Computed values

| compound | space group | case | observed | method | result |
|---|---|---|---|---|---|
| PtCuAl | #44 | - | - | PBEsol | formation energy -0.61 eV per atom |
| TaRuAgAl | #119 | - | - | PBEsol | density 11.19 g/cm³; mean distance to the nearest neighbour 2.687 Å; lattice constant a 3.800 Å; lattice constant c 8.568 Å; mean distance from the Ta site to its 12 nearest neighbours 2.805 Å |
| Ti | #225 | under 8 GPa pressure | Ti (P63/mmc) at ambient pressure: plasma energy 2.52 eV (Drude fit by eye to infrared optical constants) | PBE | density of states within about 0.2 eV of the Fermi level 1.597 states/eV per atom; mean Fermi velocity 3.668 10⁵ m/s; Drude plasma energy (mean over directions) 6.202 eV; resistivity times mean free path, ρλ (mean over directions) 5.121 10⁻¹⁶ Ω m² |
| WRu2Ag | #225 | - | - | PET-MAD-S 1.6 (machine-learned potential) | volume 14.7 Å³ per atom |